DFT results

rutile MgF₂ (P4₂/mnm), 2.5 GPa by r2SCAN -> mean atomic volume 10.5 Å^3/atom [experimental value: MgF2 (P42/mnm) at ambient pressure: volume = 10.73 Å³/atom (diffraction)]
CsKAgInCl₆ (I-4m2) by PBEsol -> mean atomic volume 27.5 Å^3/atom
MgIrAs2 (R3m) by PBE -> mean atomic volume 24.0 Å^3/atom
AuSbPF (P3m1) by PBE+D3(BJ) -> mean atomic volume 22.0 Å^3/atom